First-principles data

Crystal & Symmetry & Case & Method & Remark & Result & lab value \\
\hline
diamond cubic Si & Fd-3m & (001) surface, 16.3 Å film, hydrogen-capped & DFT-PBE & - & ionisation energy 4.9 eV & - \\
Hf2GeSiO8 & C2 & - & DFT (LDA) & - & calculated width of the largest electronic gap close to EF 4.531 eV; calculated energy separation between the highest filled and lowest empty states 4.531 eV & - \\
GaAl4P5 & Cm & neutral V_P defect (site 3 of 5), 30 atoms/cell & DFT-PBEsol & - & mean outward relaxation of the nearest neighbours around the defect -0.216 angstrom; greatest distance moved by any host atom 0.352 angstrom & - \\
Au2Pb & Fd-3m & neutral Pb vacancy, 24-atom cell, Pb-rich & PET-OMat-S (machine-learned potential) & - & E_f 0.6 eV & - \\
(10-10)-oriented wurtzite MgTe surface & - & t_film = 7.9 Å & LAK & - & ionisation energy 6.1 eV & - \\
Mg2H4MoWO10 & P1 & - & PBE0@PBE & - & calculated bandgap energy 6.8 eV & - \\
TaWCo6 & P4/mmm & - & DFT-r2SCAN & - & unit-cell parameter a 3.580 angstrom; lattice parameter c 7.166 angstrom & - \\
Si5C4Ge & I-4 & neutral Ge_Si defect (4-fold site), 40-atom simulation cell, with respect to the elemental phases & DFT-PBEsol & doubtful: it includes the strain energy of another functional's geometry & E_f 1.1 eV & - \\
zincite (ZnO) & - & (10-10) surface plane, t_film = 8.4 Å & DFT-PBEsol & - & γ_surf 1.0 J/m^2 & - \\
bromellite (BeO) & - & (10-10) surface plane, t_film = 11.7 Å & HSE06@PBE & - & ionisation energy 8.4 eV & - \\
In2NAs & R3m & Sn_In defect (3-fold site), 12.5% Sn substitution & r²SCAN+D3(BJ) & - & N(E) within ~0.4 eV of EF 0.190 states/eV per atom & - \\
(110)-oriented MnPtSb surface & F-43m & t_film = 8.8 Å & DFT (LDA) & - & net spin moment 1.3 μB per atom & - \\
(11-20)-oriented 2H-AlP surface & - & t_film = 3.9 Å & PBEsol+D3(BJ) & - & electron affinity (EA) 3.8 eV & - \\
(010)-oriented orthorhombic ZnGeN2 surface & - & t_film = 12.8 Å & DFT-PBEsol & - & γ_surf 1.8 J/m^2 & - \\
Janus PtSSe & P3m1 & sheet, 1 layer & DFT-r2SCAN & doubtful: it includes the strain energy of another functional's geometry & formation enthalpy -0.4 eV atom⁻¹ & - \\
trigonal Te & P3121 & Sb substituting for Te, 1 in 27 & PBE+D3(BJ) & doubtful & substitution energy E_sub -0.1 eV & - \\
Mg2SiO4 & P-3m1 & N substituting for O (site 2 of 2), 12.5% N & DFT-PBEsol & - & unit-cell parameter a 5.973 angstrom; lattice parameter c 4.843 angstrom; avg. dopant–NN distance 1.738 angstrom; change in cell volume per atom 1.763 % & - \\
HfTi3O8 & Cm & - & r²SCANh & - & calculated width of the largest electronic gap close to EF 4.151 eV; calculated energy separation between the highest filled and lowest empty states 4.151 eV & - \\
Zn2PBr & P3m1 & sheet, 3 layers & PBE+D3(BJ) & doubtful & work function Φ 4.0 eV & - \\
Hf2TiSe6 & P-3m1 & vanadium substitutional on Ti, site fraction 1/4 & MACE-MPA-0 (machine-learned potential) & doubtful: it includes the strain energy of another functional's geometry & substitution energy E_sub 1.4 eV & - \\
α-LiAlO2 & R-3m & - & MS2 & - & calculated bandgap energy 6.9 eV & - \\
In2BPAs2 & I-4m2 & - & DFT-PBE & - & unit-cell parameter a 3.917 angstrom; lattice parameter c 17.72 angstrom & - \\
WSeTe & P63mc & sheet, 2 layers & r²SCAN+rVV10 & doubtful & electron affinity (EA) 3.2 eV & - \\
romarchite (SnO) & - & - & DFT (LDA) & - & elastic stiffness constant C33 47.91 GPa; elastic stiffness constant C44 31.27 GPa; polycrystalline Poisson's ratio ν (Hill average) 0.227 & - \\
Mg7CdZn2S6Se4 & P1 & - & DFT-r2SCAN & - & formation enthalpy -1.4 eV atom⁻¹ & - \\
PdPtS2 & - & (100) film, about 9 Å thick ({101} on the underlying tetragonal axes), with Te for the outermost S & DFT-r2SCAN & - & work function Φ 4.8 eV & - \\
(100)-oriented Ga6P3Sb2As surface & C2 & t_film = 6.1 Å & HSE06@PBE & - & electron affinity (EA) 4.5 eV & - \\
Ge2Si3 & P-1 & Sb_Si defect (next to 3 Ge and 1 Si), site fraction 1/18 & DFT-PBEsol & - & substitution energy E_sub 0.9 eV & - \\
Hf2ZrTiO8 & P-42m & - & DFT-HSE06 & - & calculated width of the largest electronic gap close to EF 5.135 eV; calculated energy separation between the highest filled and lowest empty states 5.135 eV & - \\
(110)-oriented thortveitite-type Cd2As2O7 surface & - & t_film = 10.9 Å & DFT-PBEsol & - & ionisation energy 7.3 eV & - \\
AlN & F-43m & - & DFT (LDA) & - & volume 10 Å3/atom & AlN (P63mc): volume 10.43 Å³/atom (diffraction) \\
(11-20)-oriented Cd4ZnTe5 surface & R3m & t_film = 4.5 Å & DFT-r2SCAN & - & electron affinity (EA) 3.2 eV & - \\